DFT results

Ba3Zr2Te7 [I4/mmm] / LDA / electronic density of states near the Fermi level (within about 0.4 eV) 0.233 states/eV per atom
ordered Hf₀.₂₅Zr₀.₅Ti₀.₂₅O₂ [I4̄, #82], +3% strain along the [001] axis, no transverse cell relaxation / PBEsol / hole effective mass (harmonic mean over directions) 1.607 m₀ / strain-induced change in total energy 8.254 meV per atom / stress along the uniaxial loading direction (positive for tension) 8.211 GPa
Fe₂Co₂Pd₃Ni intermetallic [P2/m, #10], biaxial ε∥ = -0.8%, (001) plane / PW91 / magnetic moment per atom 1.4 μB per atom
rocksalt scandium antimonide [Fm3̄m, #225] / PET-MAD-S 1.6 (machine-learned potential) / formation energy -1.1 eV/atom [measured: formation enthalpy -224 kJ/mol, or -1.161 eV/atom (298 K, direct synthesis calorimetry)]
SrSc₂HfO₆ (strontium scandium hafnium oxide) [Imm2, #44] / r2SCAN+rVV10 / hole effective mass (harmonic mean over directions) 1.225 m₀
AsIInSc [P6̄m2, #187] / LDA / formation energy -0.7 eV/atom
tin(IV) sulfide, 2D form, keeping the PtS₂ lattice / PBEsol / ionization potential 6.5 eV
ordered Mn₃In₀.₅Ga₀.₅C [P4/mmm, #123] / PBE / electronic density of states near the Fermi level (within about 0.2 eV) 0.753 states/eV per atom / spin polarisation near the Fermi level -42.44 % / maximum local spin moment 2.628 Bohr magnetons